According to HSE, InAl₃As₂Sb₂ (R3m, No. 160) has a mean atomic volume of 27 A^3/atom.
At the PET-OMAD-S+D3(BJ) (machine-learned potential) level, In₂Al₃GaP₃As₃ (P1, No. 1) shows a mean atomic volume of 23 A^3/atom.
According to LDA, SrAg₂Zn (R3m, No. 160) has a mean atomic volume of 23 A^3/atom.
According to r²SCAN, TaVW₄ (P4/mmm, No. 123) has a mean atomic volume of 16 A^3/atom.
According to GGA-PBEsol, Y₃Si (Pnma, No. 62) has a mean atomic volume of 27 A^3/atom.
At the r2SCAN+rVV10 level, RbMnBr3 (P63/mmc) (remark: not the ground state) shows a mean atomic volume of 30 A^3/atom. Experiment gives it a volume of 31.43 Å³/atom (diffraction).
At the r²SCAN level, TiSnGe₂O₈ (Immm, No. 71) shows a mean atomic volume of 10 A^3/atom.
According to r²SCAN, Ba₂InGaO₅ (Cm, No. 8) has a mean atomic volume of 16 A^3/atom.
At the GGA-PBEsol level, Rh₂AgZn₃ (P4/mmm, No. 123) shows a mean atomic volume of 14 A^3/atom.
According to GGA-PBEsol, Zr₄CoNiPt₂ (Pm, No. 6) has a mean atomic volume of 17 A^3/atom.
According to mBEEF, MgFe₃O₄ (Pm3̄m, No. 221) has a mean atomic volume of 10 A^3/atom.
According to GGA-PBEsol, YScCSe (R3m) has a mean atomic volume of 18 A^3/atom.
At the GGA-PBEsol level, HfZr₃Ni₄Ga₂Sb₂ (C2, No. 5) shows a mean atomic volume of 18 A^3/atom.
At the PBE0 level, InGaAsSb (P3m1, No. 156) shows a mean atomic volume of 28 A^3/atom.
According to EAM (force field), Fe₃Co₆NiPd₅ (Cm, No. 8) has a mean atomic volume of 13 A^3/atom.
At the PET-MAD-S 1.6 (machine-learned potential) level, rock-salt LuSe (Fm3̄m, No. 225) shows a mean atomic volume of 22 A^3/atom. Measurements on it find a volume of 21.67 Å³/atom (diffraction).
According to r2SCAN+SOC, Zr₄IrGa (I422, No. 97) has a mean atomic volume of 20 A^3/atom.
At the GGA-PBEsol level, Zr₃RhNi₂Ga₃ (P6̄2m, No. 189) shows a mean atomic volume of 16 A^3/atom.
At the HSE level, ZrTiGe₂Te₂ (P4mm, No. 99) shows a mean atomic volume of 20 A^3/atom.
At the PET-OMat-S (machine-learned potential) level, Ir4Ni2Pd3 (Immm) shows a mean atomic volume of 14 A^3/atom.
According to GGA-PBEsol, SrCaAu₂Ga₂ (P3̄m1, No. 164) has a mean atomic volume of 22 A^3/atom.
At the HSE06+D3 level, Ga₂TeS (P2/m, No. 10) shows a mean atomic volume of 27 A^3/atom.
According to r²SCAN, VZnCd₂Ga₃ (C2/m, No. 12) has a mean atomic volume of 18 A^3/atom.
At the r²SCAN level, Hf₃ZrNb₂V₂N₈ (P1, No. 1) shows a mean atomic volume of 11 A^3/atom.
At the r²SCAN level, Nb₃Al₂C (P4₁32, No. 213) shows a mean atomic volume of 15 A^3/atom.
At the GFN1-xTB (tight binding) level, Al₅As₄Sb (Imm2, No. 44) shows a mean atomic volume of 22 A^3/atom.
At the GGA-PBEsol level, CuCd₂GaTe₃S (Cm, No. 8) shows a mean atomic volume of 28 A^3/atom.
At the MACE-MPA-0 (machine-learned potential) level, ThPbI₆ (P3̄1c, No. 163) shows a mean atomic volume of 48 A^3/atom.
According to r2SCAN+SOC, Ac₂S₂Te (P3̄m1, No. 164) has a mean atomic volume of 34 A^3/atom.
At the MACE-MPA-0 (machine-learned potential) level, Co₅GaC₂ (Immm, No. 71) (remark: not the ground state) shows a mean atomic volume of 9 A^3/atom.
At the r²SCAN level, BaZn₂Al₅ (Immm, No. 71) shows a mean atomic volume of 20 A^3/atom.
According to r2SCAN+SOC, NbRu₂Zn (Immm, No. 71) has a mean atomic volume of 15 A^3/atom.